When Zr2Ni7 (C2/m) is measured, the formation enthalpy is -413.4 kJ/mol (powder, calorimetry). When Zr2Ni7 (C2/m) is calculated with DFT (r2SCAN), the enthalpy of formation is -0.40 eV/atom.

We ran the study of adsorption in BEEF-vdW (on RPBE's structures) on C11b moly disilicide(110) and found that its Bayesian error estimate σ for the adsorption energy of hydrogen (BEEF-vdW) is 0.13 eV, its standard deviation σ_BEEF of the binding energy of adsorbed CO is 0.11 eV and its BEEF-vdW ensemble uncertainty in the adsorption energy difference between H and CO is 0.13 eV.

When BaEr2Te4 (Pnma) is calculated with r²SCAN+rVV10, the modulus of rigidity (G) is 24 GPa and the Young's modulus (Y) is 62 GPa.

We ran r²SCAN+rVV10 on Ba3Pd2Cu (Pnma) and found that its ρ is 6.26 g/cc, its energy above the convex hull of competing phases is 27 meV atom⁻¹, its atomisation energy per atom is 3.66 eV/atom and its Fermi-level density of states is 0.66 per eV per atom.

Experiment gives LaP (Fm-3m) a density of 5.22 g/cm³ and a cohesive energy of 1050 kJ/mol (heats of formation). We ran DFT (r2SCAN) on B1 lanthanum monophosphide and found that its ρ is 5.04 g/cc, its energy above the convex hull of competing phases is -235 meV atom⁻¹ and its atomisation energy per atom is 5.48 eV/atom.

We ran r²SCAN, from the Fermi surface on Ti2Rh (I4/mmm) and found that its average Drude plasma frequency is 3.98 eV.

We ran DFT (r2SCAN) on La3YO6 (R-3) and found that its r2SCAN electronic dielectric constant is 3.95.

We ran r²SCAN+rVV10 on InAsSe (C2/m) and found that its ρ is 5.52 g/cc, its energy above the convex hull of competing phases is 102 meV atom⁻¹ and its atomisation energy per atom is 3.16 eV/atom.

When Cd6MnO8 (Fm-3m) is calculated with DFT (r2SCAN), the incompressibility is 140 GPa.

When Mn2FeAl (Imm2) is calculated with DFT (r2SCAN), the ρ is 6.18 g/cc, the energy above the convex hull of competing phases is 25 meV atom⁻¹, the atomisation energy per atom is 3.84 eV/atom and the Fermi-level density of states is 0.42 per eV per atom.

We ran DFT (r2SCAN) on α-cadmium(II) chromate(011) (NSP calculation) and found that its specific surface energy is 0.45 J/m^2.

When interstitial He in WC-type HfS (P-6m2) is calculated with DFT (r2SCAN) (remark: in a cell of 12 atoms), the Eb of one added He atom is -3.16 eV and the excess volume of the cell with one added He atom over the pristine cell is 6.9 Å3.

We ran DFT (r2SCAN) on InGaAl2O6 (Pna21) and found that its modulus of rigidity (G) is 59 GPa and its Young's modulus (Y) is 155 GPa.

We ran DFT (r2SCAN) on L12 Ni3Sn(111) (NSP calculation) and found that its WF is 4.74 eV.

We ran DD-r²SCANH with spin-orbit coupling on In8Te12S3 (C2/c) and found that its DD-r2SCANH minimum direct gap minus fundamental gap is 0.00 eV.

We ran DFT (r2SCAN) on Dy2Ir2Be (C2/c) and found that its volume is 18.7 Å3/atom.